Calculated properties

Formula  Symmetry  System  lab value  Method  Remark  Result
indium(II) sulfide (InS)  -  gallium on the indium site in a sheet, 1/18 substitution  -  r2SCAN+D3(BJ)-ATM  doubtful: it includes the strain energy of another functional's geometry  substitutional energy -0.05 eV
cotunnite-type calcium difluoride  -  -  a = 6.018, b = 3.614, c = 7.023 Å (single crystal, single-crystal X-ray diffraction, on the paper's own axes)  HSE06 hybrid DFT  -  cell length a 5.961 Å; lattice parameter b 3.607 Å; lattice parameter c 7.013 Å
RuRh3  Pm-3m  neutral rhodium monovacancy, Rh-rich environment, 32 atoms per supercell  -  DFT (PBEsol)  -  defect formation enthalpy ΔH_f 2.36 eV
manganese gallium oxide (MnGa2O4)  C2/m  (010) face, film thickness 4.5 Å  -  r2SCAN meta-GGA  not the ground state  highest spin moment of any atom 4.368 μ_B
SrAl2Te4  Cccm  -  -  r2SCAN meta-GGA  -  cell length a 6.758 Å; lattice parameter b 11.86 Å; lattice parameter c 11.89 Å
Fe3Pt2Ni5  P4/mmm  Al substituting for Ni (site 2 of 3), 20% Al  -  DFT-LDA  -  density of states N(E) averaged over approximately E_F ± 0.4 eV 1.016 states/eV per atom; spin polarization near E_F -41.75 %; total magnetic moment per cell 10.09 μ_B; highest spin moment of any atom 2.642 μ_B
Ag2Cu2Al3  R3m  -  -  r2SCAN+SOC  -  density of states N(E) averaged over approximately E_F ± 0.4 eV 0.259 states/eV per atom
V4ZnGeC2  P-6m2  nitrogen on the carbon site, 1/8 substitution  -  r2SCAN meta-GGA  -  density of states N(E) averaged over approximately E_F ± 0.4 eV 0.637 states/eV per atom
Hf3TiS4Se4  -  2D form  -  EV93  -  ionisation energy 5.47 eV
strontium aluminum niobate (Sr2AlNbO6)  I4/m  neutral oxygen self-interstitial, 40-site supercell  -  DFT (PBEsol)  -  computed largest eigenvalue gap in the neighborhood of the Fermi level 3.069 eV; computed occupied-unoccupied gap 3.069 eV
BaZnAl3  I-4m2  (100) surface, 13.4 Å film  -  r2SCAN meta-GGA  -  work function φ 3.50 eV
Cd4Hg2Se5Te  P3m1  gallium on the mercury site (site 2 of 2), 1/6 substitution  -  DFT-LDA  doubtful  total magnetic moment per cell 0.000 μ_B; highest spin moment of any atom 0.000 μ_B